First-principles data

Crystal	Symmetry	System	experiment	Theory	Result
monoclinic Ge₃Si₁₃	Cm, no. 8	-	-	HSE06@PBE	calculated band gap 1.1 eV
orthorhombic Ti₂CuAl	Cmmm, no. 65	under uniaxial strain of +3.6% in the [100] direction	-	EAM (force field)	atomic volume 16 Å³/atom
alpha-CsPbI₃	Pm3̄m, no. 221	-	CsPbI3 (Pnma): volume 44.39 Å³/atom (293 K, diffraction)	SCAN	atomic volume 50 Å³/atom
cubic MgIn₂S₄	Fd3̄m, no. 227	-	-	mBJ	direction-averaged hole mass mh (harmonic mean) 0.945 m_e